Calculated properties

Formula  Space group  Case  Theory  Remark  Calculated band gap [eV]  measured
Sc2InGaO6  P-3m1, no. 164  under 6 GPa pressure  PBEsol  -  2.37  -
Zn2SnGeO6  R3  -  DD-r2SCANH+SOC  -  4.92  -
Lu2SbTe  C2/m, no. 12  -  GAM  -  0.00  -
Al2GaB2P5  Cm  +4.5% uniaxial strain along [010], other dimensions held  DSH  -  1.56  -
O1-nickel dioxide  P-3m1, no. 164  +1.2% [1-100]/[0001] shear strain  rVV10  doubtful: it relaxed to a cell whose proportions differ from the given one's by over 8%  0.71  -
ZrRu2Sn  Fm-3m  -  LDA (VWN)  -  0.00  -
CuScBiCrO6  Cm, no. 8  -  HSE06  doubtful  1.34  -
TiSnS4  I-4  -  GW (G0W0 from HSE06)  -  2.64  -
Tl2FBr  R-3m, no. 166  constrained to the Cs2FBr lattice  GW (G0W0 from r2SCAN)  -  4.26  -
Ba2CaZn  Cmm2, no. 35  -  HISS+SOC  -  0.00  -
PdInSn  F-43m, no. 216  -  TM  -  0.00  -
In4Cu4BiSb3  P-43m, no. 215  -  revTPSS  -  0.00  -
Au3AlGa2O6  C2/m, no. 12  constrained to the Ag3AlGa2O6 lattice  HSE06  -  1.27  -
Cu4Zn2Al  I4/mmm, no. 139  -  mBEEF  -  0.00  -
Sr2PdCu  R3m, no. 160  -3% (11-20) biaxial strain, out-of-plane dimension fixed  r2SCAN  -  0.00  -
SnTeSe4  C2/m  -  sX-LDA  -  0.46  -
WAlO4  C2/m, no. 12  (001) plane strained biaxially by +1%  HSE06  -  2.31  -
MnCo4Ga3  R-3m, no. 166  (0001) plane strained biaxially by -3.6%  r2SCAN+rVV10  -  0.00  -
BaSiTeO6  P-6c2, no. 188  -  HSE06  -  5.16  -
Na2PbHgCl6  R3  -  DD-r2SCANH  -  4.57  -
hexagonal cadmium telluride  -  (11-20) plane strained biaxially by +3%  HSE06  -  1.22  CdTe (P63mc): band gap 1.47 eV (film, UV-Vis absorption)
RbBaHgBi  F-43m  on the lattice of KBaHgBi  rSCAN  -  0.83  -
SrCaN4  C2, no. 5  uniaxial strain ε = +2% along [010]  HSE03  -  0.00  -
hexagonal tungsten disilicide  -  (10-10) plane strained biaxially by +2%  PBEsol  doubtful: the gap is so narrow that the bands may be crossed or inverted  0.03  WSi2 (hexagonal, P6222): band gap 0.4 eV (film, from temperature dependence of resistivity, resistivity versus temperature)